First-principles data

galena (PbS) [Fm-3m, #225] was studied in GGA-PBE, where its cell volume per atom equals 27.4 Å3/atom. In experiments on PbS (Fm-3m), the volume is 26.06 Å³/atom (250 K, diffraction).

Within GGA-PBEsol, Ti3Hg [Pm-3m, #221] is found to have an a of 4.077 angstrom, a density of 8.431 g/cm³ and a mean nearest-neighbour distance of 2.883 angstrom. Measurements on it find a = 4.165 Å (δ, AuCu3 (L1_2) type).

In3GaAlN5 [R3m, #160] was studied in r²SCAN, where its theoretical E_g (direct) equals 0.593 eV.

Within GGA-PBE, LiSbSe2 [I41/amd] (+1.5% biaxial strain in the (100) plane) is found to have a strain-induced change in total energy of 2.999 meV/atom and an average in-plane stress (tensile positive) of 1.404 GPa.

Within HSE03, LiCdCoF6 [P-31c, #163] (treated as non-magnetic) is found to have a theoretical E_g of 4.73 eV.

Within LDA, In4GaAs5 [I-4m2] is found to have a theoretical E_g of 0.00 eV. In the lab, Ga0.2In0.8As (alloy, F-43m) shows a band gap of 0.51 eV (film, 300 K, direct, epitaxial single crystal on (100) GaAs, n = 1e17 to 1e18 cm-3, electroreflectance).

Within GGA-PBEsol, Bi [Im-3m] is found to have a bulk modulus B_0 of 61 GPa. Experimentally, Bi (R-3m) has a bulk modulus of 30 GPa.

TlHg3 [Pm-3m] (on the lattice of MgHg3) was studied in r²SCAN, where its electronic density of states near the Fermi level (within about 0.2 eV) equals 0.244 states/eV per atom.

CuScO2 [P4/mmm] was studied in PBE+D3(BJ), where its ΔH_f equals -1.87 eV atom⁻¹.

IrCr2O6 [P42/mnm, #136] was studied in PBE+U, where its cell volume per atom equals 10.6 Å3/atom.

Within GGA-PBEsol, WMoP3Sb [Cm] is found to have a ΔH_f of -0.32 eV atom⁻¹.

Within revPBE+U, Mg3ZnO4 [P4/mmm] is found to have a theoretical E_g (direct) of 3.609 eV.

Within GGA-PBEsol, PbBi2Te4 [I-4m2, #119] (at 3 GPa) is found to have an a of 6.144 angstrom, a lattice parameter c of 12.16 angstrom, a density of 8.217 g/cm³, a mean nearest-neighbour distance of 3.045 angstrom, a shortest Te–neighbor distance in the first coordination shell of 3.010 angstrom and a maximum distance from Te to its first-shell neighbors of 3.131 angstrom. In the lab, PbBi2Te4 (trigonal, R-3m) at ambient pressure shows a density of 7.92 g/cm³.

Within HSE03, a two-dimensional structure of MoO3 (ε_yy = +1%, other strain components zero, y in-plane and ⊥ shortest lattice vector) is found to have an EA of 6.42 eV.

tetragonal BaFe2As2 [I4/mmm] (+3% uniaxial strain along [110], other dimensions held) was studied in GGA-PBE (remark: doubtful), where its mean nearest-neighbour distance equals 2.552 angstrom, its shortest As–neighbor distance in the first coordination shell equals 2.335 angstrom and its maximum distance from As to its first-shell neighbors equals 2.335 angstrom.

A two-dimensional structure of PbZrBr6 (-1.5% equibiaxial in-plane strain) was studied in HSE06@PBE, where its theoretical E_g equals 4.01 eV.

Within MACE-MPA-0 (machine-learned potential), CrTa [Cmmm, #65] is found to have a softest optical mode frequency at q = 0 (negative if unstable) of 172.7 cm-1.

ST12 Ge was studied in CHGNet 0.3.0 (machine-learned potential) (remark: doubtful: it relaxed to a cell whose proportions differ from the given one's by over 8%), where its cell volume per atom equals 20.9 Å3/atom. In experiments on it, the volume is 20.45 Å³/atom (diffraction).

ZnS [P63/mmc, #194] was studied in HSE06@PBE, where its theoretical E_g (direct) equals 3.016 eV. Measurements on ZnS (zincblende, F-43m) find a band gap of 3.8 eV (direct).

Within PBE+D3, cubic K3Sb [Fm-3m, #225] (at 1 GPa) is found to have an electron effective mass of 0.14 m₀.

Within MACE-MPA-0 (machine-learned potential), ScAl2GaO6 [R3, #146] (sheared by +1.12% between the [1-100] and [0001] axes) is found to have a strain-induced change in total energy of 0.345 meV/atom and a shear stress component of 1.009 GPa.

Within GFN1-xTB (tight binding), ordered Ge0.2Si0.8 [R3m, #160] (+2% biaxial strain parallel to (10-10)) is found to have a strain-induced change in total energy of 8.608 meV/atom and an average in-plane stress (tensile positive) of 2.978 GPa.

Within GGA-PBEsol, KLiTa2O6 [Pmm2, #25] (remark: doubtful) is found to have a hole effective mass (harmonic mean over directions) of 1.669 m₀.

Li7ZrO6 [R3, #146] was studied in r²SCAN, where its electronic density of states near the Fermi level (within about 0.4 eV) equals 0.397 states/eV per atom.

K3NiSi4 [Pmmn, #59] was studied in GGA-PBE, where its largest local magnetic moment (spin contribution) equals 0.080 μ_B.

Within GGA-PBE, AgBiO2 [Pmc21, #26] (under biaxial strain of +2% in the (001) plane, other dimensions fixed) is found to have a mean nearest-neighbour distance of 2.286 angstrom, a shortest Ag–neighbor distance in the first coordination shell of 2.432 angstrom and a maximum distance from Ag to its first-shell neighbors of 2.639 angstrom.

Within GGA-PBE, ordered In0.5Ga1.5O3 [Cm, #8] (under uniaxial strain of +0.8% in the [001] direction) (remark: doubtful: the differences between the cells may be largely numerical noise or rounding) is found to have an electron effective mass of 0.20 m₀.

Co2SSb2O [Pm, #6] (+1.5% biaxial strain parallel to (010)) was studied in GGA-PBE (remark: doubtful), where its electronic density of states near the Fermi level (within about 0.2 eV) equals 0.255 states/eV per atom.

Within GFN1-xTB (tight binding), ordered AlSb0.25As0.75 [P-43m, #215] (+1.5% biaxial strain parallel to (001)) is found to have a strain-induced change in total energy of 2.120 meV/atom and an average in-plane stress (tensile positive) of 0.967 GPa.

Within GGA-PBE, CsO3Cl [R3m, #160] (+1.5% biaxial strain parallel to (11-20)) (remark: doubtful) is found to have a lattice parameter c of 9.016 angstrom. In the lab, unstrained CsO3Cl (R3m) shows a = 6.424, c = 8.254 Å (298 K, X-ray diffraction).

ZnN2 [I4/mmm] was studied in RPBE, where its ΔH_f equals 1.10 eV atom⁻¹.

ordered WS1.2Se0.8 [Cm, #8] was studied in GFN1-xTB (tight binding) (remark: without LO-TO splitting), where its ω_max(Γ) equals 427 cm-1.